Computed values

| compound | symmetry | system | theory | remark | result | lab value |
|---|---|---|---|---|---|---|
| hexagonal FeNi | P6̄m2 | - | PBEsol | - | atomic volume 10.7 Å^3/atom | FeNi (P4/mmm): volume 11.49 Å³/atom (diffraction) |
| BiSbSe₂Te | - | 2D sheet | PBE+D3(BJ) | - | a-axis length 4.135 Å; average nearest-neighbor distance 2.896 Å; thickness between the outermost atoms 7.250 Å | - |
| trigonal lithium niobate | - | - | PBEsol | - | a-axis length 5.133 Å; c-axis lattice parameter 13.81 Å; D_calc 4.673 g/cm^3; average nearest-neighbor distance 1.917 Å; mean interatomic distance between niobium and its 6 nearest neighbouring atoms 1.997 Å | a = 5.15 Å (trigonal, 298 K), density 4.7 g/cm³ (point group 3m, single crystal) |
| Cu2Sb-type manganese aluminum germanide | - | - | BLYP | doubtful: it includes the strain energy of another functional's geometry | formation energy -0.10 eV/atom | - |
| bismuth sulfide | - | 2D sheet, parallel-stacked bilayer, S on top of S | LDA | - | E_vac − E_CBM 5.61 eV | - |
| Ta2AsP | Imm2 | - | PBE | - | DOS near EF (about ±0.4 eV) 0.205 states/eV per atom | - |
| monoclinic Zn₃Mg₃SSe₅ | Cm | (2,2) superlattice | PBE | - | direction-averaged hole mass mh (harmonic mean) 0.366 mₑ | - |
| BiSbSTe₂ | - | 2D sheet | PBE+D3(BJ) | - | formation energy -0.19 eV/atom | - |
| molybdenum ditelluride | - | 2D sheet | PBE | - | E_vac − E_CBM 3.68 eV | - |
| monoclinic Sn₂CuCoAg₄ | Pm | (1,1) superlattice | PET-OMat-S (machine-learned potential) | - | atomic volume 17.6 Å^3/atom | - |
| SbAsS2I2 | P21/m | 4 + 4 superlattice | rev-vdW-DF2 | doubtful | direction-averaged hole mass mh (harmonic mean) 0.592 mₑ | - |
| orthorhombic FeMnS₂O₈ | Amm2 | (2,2) superlattice | PBE+U | - | largest local spin magnetic moment μ_spin 4.694 μB | - |